CsVS2O8 [P-3], neutral vanadium antisite on the sulfur site, 36-atom cell by hybrid DFT (HSE06) (remark: doubtful) -> calculated widest gap near the Fermi level 1.546 eV
SrLa2HfO6 (strontium lanthanum hafnium oxide) [R3], neutral missing lanthanum atom (site 1 of 2), 40-atom cell by hybrid DFT (HSE06) -> calculated widest gap near the Fermi level 3.256 eV, calculated gap between filled and empty levels 2.292 eV, net spin moment of the cell 3 μB, largest spin moment on one atom 0.580 μB
Cd3ZnS4 [P-4m2] by DFT-PBEsol -> calculated widest gap near the Fermi level 1.161 eV, calculated gap between filled and empty levels 1.161 eV
CuC2N3 [Cmcm], palladium replacing copper, 1 in 6 by HSE06+D3(BJ) (remark: doubtful) -> calculated widest gap near the Fermi level 1.900 eV, net spin moment of the cell 1 μB, largest spin moment on one atom 0.779 μB
Al5PSb4 [I-4] by CAM-B3LYP -> calculated widest gap near the Fermi level 4.500 eV, calculated gap between filled and empty levels 4.500 eV
MgB4 [Pnma], Be substituting for Mg, 1 in 8 by hybrid DFT (HSE06) -> calculated widest gap near the Fermi level 0.574 eV, calculated gap between filled and empty levels 0.574 eV
Sr3ScRhO6 (strontium scandium rhodium oxide) [R-3c] by evGW0@r2SCAN -> calculated widest gap near the Fermi level 4.469 eV, calculated gap between filled and empty levels 4.469 eV
La3NiInS7 [P63], Cl substituting for S (site 1 of 3), 1 in 14 by r2SCAN+rVV10 (remark: not the ground state; doubtful: the run may have ended in a false, metastable or unconverged electronic or spin state) -> calculated widest gap near the Fermi level 1.238 eV, calculated gap between filled and empty levels 0.000 eV
CdHg4Zn3Te8 (cadmium mercury zinc telluride) [Cm], gold replacing mercury (site 1 of 4), 1 in 12 by hybrid DFT (HSE06) -> calculated widest gap near the Fermi level 0.504 eV, calculated gap between filled and empty levels 0.000 eV
LaOH [R-3m] by DD-r2SCANH -> calculated widest gap near the Fermi level 4.954 eV, calculated gap between filled and empty levels 4.954 eV
Cd4HgTe5 (cadmium mercury telluride) [Cm], neutral mercury antisite on the tellurium site (site 5 of 5), 30-atom cell by hybrid DFT (HSE06) -> calculated widest gap near the Fermi level 1.104 eV; vs experimental value: undoped Cd4HgTe5 (alloy, F-43m): band gap = 1.05 eV (300 K, optical transmission)
MgLu2TiO6 [P21/c] by hybrid DFT (HSE06) -> calculated widest gap near the Fermi level 5.092 eV, calculated gap between filled and empty levels 5.092 eV
Ag2ZnI4 [Pmn21] by DFT (r2SCAN) -> calculated widest gap near the Fermi level 2.605 eV, calculated gap between filled and empty levels 2.605 eV
WMo3S6Se2 [Imm2] by GW (G0W0@r2SCAN) -> calculated widest gap near the Fermi level 1.186 eV, calculated gap between filled and empty levels 1.186 eV
HgPF6Br, sheet by hybrid DFT (HSE06) (remark: doubtful) -> calculated widest gap near the Fermi level 3.717 eV
cotunnite-type CaH2 [Pnma] by GLLB-SC -> calculated widest gap near the Fermi level 5.837 eV, calculated gap between filled and empty levels 5.837 eV